compound & symmetry & system & experiment & method & remark & result \\
\hline
UFeGa5 & #123 & - & a = 4.261, c = 6.734 Å (HoGa5Co type) & PBEsol & - & lattice constant a 4.200 Å; lattice constant c 6.593 Å; density 9.174 g/cm³; mean distance to the nearest neighbour 2.586 Å; shortest distance from Fe to its first shell of neighbours 2.451 Å; longest distance from Fe to its first shell of neighbours 2.451 Å \\
Ga2Al4N3As3 & #156 & -1.6% uniaxial deformation along [1-100] & - & PBEsol & - & lattice constant a 3.507 Å; lattice constant c 17.91 Å; density 4.427 g/cm³; mean distance to the nearest neighbour 2.076 Å; shortest distance from As to its first shell of neighbours 2.323 Å; longest distance from As to its first shell of neighbours 2.466 Å \\
NiBi2O6 & #136 & non-spin-polarized & - & r2SCAN & - & lattice constant a 4.857 Å; lattice constant c 9.672 Å; density 8.336 g/cm³; mean distance to the nearest neighbour 1.987 Å \\
B7NP6 & #119 & +3% (001) biaxial strain & - & r2SCAN & - & lattice constant a 3.224 Å; lattice constant c 30.43 Å; density 2.893 g/cm³; mean distance to the nearest neighbour 1.936 Å; shortest distance from B to its first shell of neighbours 1.823 Å; longest distance from B to its first shell of neighbours 1.969 Å \\
V3InGa2O9 & #4 & - & - & PBE+U & - & lattice constant a 5.576 Å; lattice constant b 12.26 Å; lattice constant c 5.659 Å; β of the conventional cell 115.0 ° \\
Cs2SrSnGeSe4 & Cm & - & - & r2SCAN & - & lattice constant a 18.11 Å; lattice constant b 4.188 Å; lattice constant c 9.110 Å; density 4.656 g/cm³; mean distance to the nearest neighbour 2.878 Å; β of the conventional cell 117.3 ° \\
MgGa2SnO6 & #164 & - & - & HSE06+D3 & - & lattice constant a 3.129 Å; lattice constant c 13.88 Å; density 5.340 g/cm³; mean distance to the nearest neighbour 1.920 Å \\
Hg7S2Te5 & #160 & P = 0.5 GPa & - & r2SCAN & - & lattice constant a 4.511 Å; lattice constant c 77.31 Å; density 7.702 g/cm³; mean distance to the nearest neighbour 2.718 Å; shortest distance from S to its first shell of neighbours 2.553 Å; longest distance from S to its first shell of neighbours 2.688 Å \\
AgAlSiO4 & #82 & - & - & PBEsol & - & lattice constant a 4.955 Å; lattice constant c 7.657 Å; density 4.008 g/cm³; mean distance to the nearest neighbour 1.760 Å \\
Bi3SbSe2Te4 & #6 & -2% (010) biaxial strain & - & HSE06+D3 & - & lattice constant a 7.240 Å; lattice constant b 4.300 Å; lattice constant c 10.29 Å; density 7.558 g/cm³; mean distance to the nearest neighbour 2.983 Å; shortest distance from Se to its first shell of neighbours 3.002 Å \\
Tl2AgSb & #38 & - & - & r2SCAN & - & lattice constant a 4.770 Å; lattice constant b 5.941 Å; lattice constant c 8.245 Å; density 9.074 g/cm³; mean distance to the nearest neighbour 2.892 Å; shortest distance from Sb to its first shell of neighbours 2.755 Å \\
K3Ag2AuAs2 & #12 & +1.2% (001) biaxial strain & - & r2SCAN & - & lattice constant a 10.68 Å; lattice constant b 6.006 Å; lattice constant c 7.944 Å; density 5.044 g/cm³; mean distance to the nearest neighbour 2.883 Å; shortest distance from As to its first shell of neighbours 2.515 Å \\
InF3 & #167 & -3% (0001) biaxial strain & unstrained InF3 (VF3 type, R-3c): a = 5.419, c = 14.43 Å; unstrained InF3 (hexagonal, R-3c): density = 4.39 g/cm³ (298 K) & r2SCAN & doubtful: the pseudopotential, basis or grid may have caused an error & lattice constant a 5.089 Å; lattice constant c 15.03 Å; density 5.079 g/cm³ \\
Sn4SiGe3 & #160 & -0.75% uniaxial deformation along [0001] & - & r2SCAN & - & lattice constant a 4.313 Å; lattice constant c 42.23 Å; density 5.279 g/cm³; mean distance to the nearest neighbour 2.585 Å; shortest distance from Si to its first shell of neighbours 2.579 Å; longest distance from Si to its first shell of neighbours 2.600 Å \\
Cu2Sn2PBi3 & #5 & - & - & r2SCAN & - & lattice constant a 12.68 Å; lattice constant b 6.547 Å; lattice constant c 5.867 Å; density 7.368 g/cm³; mean distance to the nearest neighbour 2.476 Å; β of the conventional cell 108.9 ° \\
CuAlF6 & P-3 & - & - & PBEsol & doubtful & lattice constant a 4.894 Å; lattice constant c 12.88 Å; density 3.813 g/cm³; mean distance to the nearest neighbour 1.848 Å; shortest distance from Cu to its first shell of neighbours 1.890 Å; longest distance from Cu to its first shell of neighbours 1.908 Å \\
FeBi2O6 & #58 & P = 5 GPa & - & r2SCAN & - & lattice constant a 5.332 Å; lattice constant b 5.449 Å; lattice constant c 8.437 Å; density 7.719 g/cm³; mean distance to the nearest neighbour 1.929 Å; shortest distance from Bi to its first shell of neighbours 2.185 Å \\
ScTa2Ga4 & #139 & +1.5% (001) biaxial strain & - & r2SCAN & - & lattice constant a 6.699 Å; lattice constant c 5.456 Å; density 9.303 g/cm³; mean distance to the nearest neighbour 2.710 Å; shortest distance from Ga to its first shell of neighbours 2.665 Å; longest distance from Ga to its first shell of neighbours 2.894 Å \\
Rh2O3(II)-type In2O3 & - & - & a = 7.929, b = 5.482, c = 5.59 Å (powder, on the paper's own axes); In2O3 (D5_3, Ia-3): density = 7.179 g/cm³ & r2SCAN & - & lattice constant a 7.991 Å; lattice constant b 5.527 Å; lattice constant c 5.621 Å; density 7.427 g/cm³; mean distance to the nearest neighbour 2.146 Å \\
CdClI & #11 & - & - & HSE06+D3 & - & lattice constant a 6.878 Å; lattice constant b 4.116 Å; lattice constant c 6.953 Å; density 4.666 g/cm³; mean distance to the nearest neighbour 2.741 Å; β of the conventional cell 96.46 ° \\
bcc Cu & - & P = 2 GPa & Cu (fcc, Fm-3m) at ambient pressure: density = 8.9 g/cm³ (298 K) & r2SCAN & - & lattice constant a 2.830 Å; density 9.307 g/cm³; mean distance to the nearest neighbour 2.451 Å; mean distance from the Cu site to its 8 nearest neighbours 2.451 Å \\
2H-BaNiO3 & - & -1% (0001) biaxial strain & unstrained BaNiO3 (P63/mmc): a = 5.625, c = 4.82 Å (powder X-ray diffraction) & HSE06 & - & lattice constant a 5.587 Å; lattice constant c 4.790 Å; density 6.257 g/cm³; mean distance to the nearest neighbour 2.046 Å; shortest distance from Ba to its first shell of neighbours 2.800 Å; longest distance from Ba to its first shell of neighbours 3.000 Å \\
LaPtSbO6 & #149 & - & - & HSE06 & - & lattice constant a 5.260 Å; lattice constant c 5.201 Å; density 7.352 g/cm³; mean distance to the nearest neighbour 2.044 Å; shortest distance from Pt to its first shell of neighbours 2.007 Å; longest distance from Pt to its first shell of neighbours 2.007 Å \\
Ti2Pt3 & #63 & +2.4% uniaxial deformation along [001] & - & r2SCAN & - & lattice constant a 14.13 Å; lattice constant b 4.712 Å; lattice constant c 4.746 Å; density 14.31 g/cm³; mean distance to the nearest neighbour 2.630 Å; shortest distance from Pt to its first shell of neighbours 2.608 Å \\